CHGNet 0.3.0+D3(BJ) (machine-learned potential) run on wurtzite CdS (P63mc), +2% biaxial strain in the (0001) plane finished: volume = 26 Å³ per atom [measured: unstrained CdS (P63mc): volume 25.12 Å³/atom (diffraction)]
DFT (PBEsol) run on NbMnB4 (Pmmm, #47) finished: volume = 8 Å³ per atom
revPBE run on Ni3Co3Al2 (P-6m2) finished: density of states within about 0.2 eV of the Fermi level = 1.142 states/eV per atom, spin polarisation near the Fermi level = -74.50 %, largest spin moment on one atom = 1.281 μB
PBE+D3 run on AuGa2 (Fm-3m, #225) finished: lowest optical phonon at the zone centre (negative if imaginary) = 147.1 cm⁻¹
PET-MAD-S 1.6 (machine-learned potential) run on Na4PNI2 (P3m1) finished: lowest optical phonon at the zone centre (negative if imaginary) = 35.02 cm⁻¹
PET-OMat-S (machine-learned potential) run on In3NPAs (P3m1), +1.5% uniaxial strain along [0001] finished: volume = 24 Å³ per atom
DFT (PBE) run on BaMgTe4 (P21/c, #14) (remark: doubtful) finished: mean electron effective mass = 0.39 electron masses
DFT (r2SCAN) run on V5B2Si T2 phase, ε_[110] = +2%, uniaxial finished: density of states within about 0.4 eV of the Fermi level = 0.408 states/eV per atom, energy relative to the unstrained cell = 5.706 meV/atom, uniaxial stress, positive in tension = 8.139 GPa
Tersoff (force field) run on SiGe (Pm, #6), ε_[001] = -2%, uniaxial (remark: without LO-TO splitting) finished: highest zone-center phonon frequency = 510 cm⁻¹ [measured: Si0.5Ge0.5 (diamond-type random alloy, Fd-3m): highest zone-centre phonon 490 cm⁻¹ (film, 300 K, Raman scattering)]
DFT (PBE) run on ScTiN2 (Pmmn, #59), +2% strain along the [010] axis, no transverse cell relaxation finished: mean distance to the nearest neighbour = 2.155 Å, shortest distance from Sc to its first shell of neighbours = 2.214 Å, longest distance from Sc to its first shell of neighbours = 2.249 Å
DFT (PBE) run on In4PAsSb2 (R3m, #160), ε_biax = -1.5% in the (0001) plane (remark: doubtful) finished: density of states within about 0.2 eV of the Fermi level = 0.051 states/eV per atom
optB88-vdW run on Ti2VCN2 (P-3m1, #164), ε_[0001] = -1.6%, uniaxial (remark: doubtful) finished: density of states within about 0.2 eV of the Fermi level = 0.465 states/eV per atom
DFT (PBE) run on GeTiO4 (F-43m, #216), ε_biax = -1.5% in the (001) plane finished: energy relative to the unstrained cell = 2.480 meV/atom, mean in-plane stress, positive in tension = -1.032 GPa
PBE+U run on BaNi2Mn2O8 (R-3, #148) finished: largest spin moment on one atom = 1.850 μB
DFT (PBEsol) run on Mg2Co3Cu3C2 (P-4m2, #115), under an applied pressure of 2.5 GPa finished: density of states within about 0.2 eV of the Fermi level = 0.592 states/eV per atom
rVV10 run on WCr3O12 (Pmm2), on the lattice of WRe3O12 finished: mean distance to the nearest neighbour = 1.776 Å, mean distance from the Cr site to its 5 nearest neighbours = 1.863 Å
AM05 run on SbBP2 (R3m, #160), under an applied pressure of 4.5 GPa finished: volume = 17 Å³ per atom
WC run on GeBiInTe4, sheet, +2.4% uniaxial strain along a shortest lattice vector, other dimensions held finished: theoretical band gap = 0.0 eV
DFT (PBE) run on La4InSnSi4 (P4/m, #83), under an applied pressure of 4.5 GPa finished: lattice constant a = 7.342 Å, lattice constant c = 4.429 Å, density = 6.271 g/cm³, mean distance to the nearest neighbour = 2.766 Å, shortest distance from Sn to its first shell of neighbours = 2.984 Å, longest distance from Sn to its first shell of neighbours = 2.984 Å
DFT (PBEsol) run on ScTeCl, freestanding sheet, uniaxially strained by +2% along a shortest lattice vector finished: theoretical smallest direct gap = 2.062 eV
DFT-LDA run on Cs4Cl3Br (Pmmm, #47) finished: lattice constant a = 4.021 Å, lattice constant b = 5.697 Å, lattice constant c = 11.36 Å, density = 4.582 g/cm³, mean distance to the nearest neighbour = 3.448 Å
DFT (PBEsol) run on GaAsSe2Te, sheet, on the lattice of ScAsSe2Te (remark: doubtful) finished: electron affinity = 5.4 eV
MS2 run on TaVCo6 (P-6m2, #187) finished: density of states within about 0.2 eV of the Fermi level = 0.701 states/eV per atom
DFT (PBE) run on CO2 (P6222, #180), under an applied pressure of 6 GPa finished: lattice constant a = 4.246 Å, lattice constant c = 4.635 Å, density = 3.030 g/cm³, mean distance to the nearest neighbour = 1.388 Å, mean distance from the C site to its 4 nearest neighbours = 1.388 Å [measured: CO2 (cubic, Pa-3) at ambient pressure: density 1.56 g/cm³ (194 K)]
DFT (PBE) run on TaAs (P-6m2, #187), ε_biax = -1.5% in the (0001) plane finished: density of states within about 0.2 eV of the Fermi level = 0.127 states/eV per atom, energy relative to the unstrained cell = 6.056 meV/atom, mean in-plane stress, positive in tension = -3.646 GPa
GW (G₀W₀@LDA) run on BaBrI (P3m1, #156) finished: theoretical band gap = 5.7 eV [measured: BaBrI (Pnma): optical gap 5.3 eV (78 K)]
DFT (PBE) run on CdHgTe2 (P-6m2, #187), under an applied pressure of 0.5 GPa finished: change in volume = -2.127 %
hybrid DFT (HSE06) run on CuTe, freestanding sheet (remark: doubtful: this k-mesh is coarse for a metal) finished: work function = 4.6 eV
LDA+SOC run on Ge2SbGaTe5 (P3m1, #156), ε_biax = +1.5% in the (0001) plane (remark: doubtful) finished: density of states within about 0.2 eV of the Fermi level = 0.286 states/eV per atom
DFT (PBE) run on GeSi2N4 (P21/m, #11), +1.5% shear deformation between [010] and [100] finished: mean distance to the nearest neighbour = 1.757 Å, shortest distance from Ge to its first shell of neighbours = 1.829 Å, longest distance from Ge to its first shell of neighbours = 1.865 Å
DFT (r2SCAN) run on Sb2S3, freestanding sheet, in-plane uniaxial ε = +2%, ⊥ shortest lattice translation finished: ionization potential = 5.5 eV
MS2 run on SnGeO2Se2 (Cmmm, #65), in the unit cell of SnGeO2S2 finished: density of states within about 0.2 eV of the Fermi level = 0.169 states/eV per atom